TiGeO4 (P21/c, No. 14) was studied in rigid-ion Morse (force field), where its average volume per atom equals 10 Å³/atom.

Within HSE06, BaSrCu3O5 (Amm2, No. 38) is found to have an average volume per atom of 14 Å³/atom.

indium monoantimonide-I was studied in r²SCAN-L, where its average volume per atom equals 36 Å³/atom. As measured, it has a volume of 33.98 Å³/atom (diffraction).

In3AlAsP3 (Pmm2, No. 25) was studied in r2SCAN, where its average volume per atom equals 25 Å³/atom.